Simulation summary

Crystal, Space group, Case, Method, Remark, Result, experiment
delta-GaSe, "P63mc, #186", uniaxial strain ∥ [1-100]: +1%, r²SCAN+D3(BJ), -, calculated smallest direct gap 1.377 eV, "GaSe (P63mc): band gap 3.0 eV (film, 2 layers, 77 K, scanning tunnelling spectroscopy)"
LaNiZn, P4/nmm, -, vdW-DF3-opt2, -, density of states within about 0.2 eV of the Fermi level 0.720 states/eV per atom, -
AlBN2, "Pm, #6", (100) plane strained biaxially by +0.75%, rev-vdW-DF2, -, calculated smallest direct gap 3.051 eV, -
IrCu2Al, "I4/mmm, #139", -, DFT-PBEsol, -, calculated band gap 0.00 eV, -
ordered HgSe0.4Te0.6, "R3m, #160", same cell size and shape as Cd5Se2Te3, DFT (r2SCAN), -, mean distance to the nearest neighbour 2.743 Å; mean distance from the Hg site to its 4 nearest neighbours 2.769 Å, -
CuAuCdGeS3Te, "P1, #1", -, PET-OMat-S (machine-learned potential), -, bulk modulus 41 GPa, -
AlB2N2P, "I-4m2, #119", uniaxial strain ∥ [110]: +3%, hybrid DFT (HSE06), -, calculated band gap 2.05 eV, -
Ca2Pt3Zn, "R-3m, #166", -, DFT-PBEsol, -, density of states within about 0.2 eV of the Fermi level 0.305 states/eV per atom; shear modulus (Hill average) 55.22 GPa; Young's modulus (Hill average) 144.7 GPa; elastic constant C11 230.5 GPa; elastic constant C12 82.78 GPa; elastic constant C13 78.82 GPa, -
Lu2PtAl3, R-3m, on the lattice of La2PtAl3, DFT-PBEsol, -, "resistivity times mean free path, ρλ (along c) 11.72 10⁻¹⁶ Ω m²", -
Nb2Ru, "I4/mmm, #139", -, PET-MAD-S 1.6 (machine-learned potential), without LO-TO splitting, highest zone-center phonon 252 cm-1, -
Pt2P3N, "P21, #4", -, WC, doubtful: it includes the strain energy of another functional's geometry, formation energy -0.48 eV/atom, -
Ga5AlPBi5, "P3m1, #156", -, r²SCAN+SOC, -, volume 30.2 Å³/atom, -
Nb3Ga2, "P4/mbm, #127", -, DFT (r2SCAN), -, formation energy -0.45 eV/atom, -
Tl2H2I3Br, "Fmm2, #42", (001) plane strained biaxially by -0.5%, hybrid DFT (HSE06), -, volume 34.0 Å³/atom, -
Sc3Te, "Cmcm, #63", -, DFT (LDA), -, formation energy -0.68 eV/atom, -
NbIr7, Fm-3m, -, OFR2, -, volume 14.4 Å³/atom, -